{"formula": "CdI2-type FeBr2", "case": "isolated sheet, 1 layer", "xc": "LDA", "density of states within about 0.2 eV of the Fermi energy [states/eV per atom]": 1.140, "spin polarisation in the vicinity of the Fermi level [%]": -100, "largest local magnetic moment (spin contribution) [μB]": 3.592}
{"formula": "Mo1 S1 Se1", "sg": "P-3m1", "case": "neutral selenium vacancy (VSe), 24-atom cell", "xc": "PBE0", "calculated largest energy gap near the Fermi level [eV]": 1.282, "calculated HOMO-LUMO gap [eV]": 1.282, "net magnetic moment of the simulation cell (spin only) [μB]": 0.005, "largest local magnetic moment (spin contribution) [μB]": 0.004, "lab value": "Mo1 S1 Se1 (P3m1): band gap = 1.96 eV (film, 1 layer, 13 K, scanning tunnelling spectroscopy)"}
{"formula": "Ge1 Si1 W1", "sg": "Pmmn", "case": "(010) facet, 4.0 Å film", "xc": "GGA-PBE", "work function φ [eV]": 4.58}
{"formula": "Ta2NbWAl12", "sg": "Pmmm", "case": "neutral W-on-Ta antisite, 32-atom cell", "xc": "PBE+rVV10L", "density of states within about 0.4 eV of the Fermi energy [states/eV per atom]": 0.294}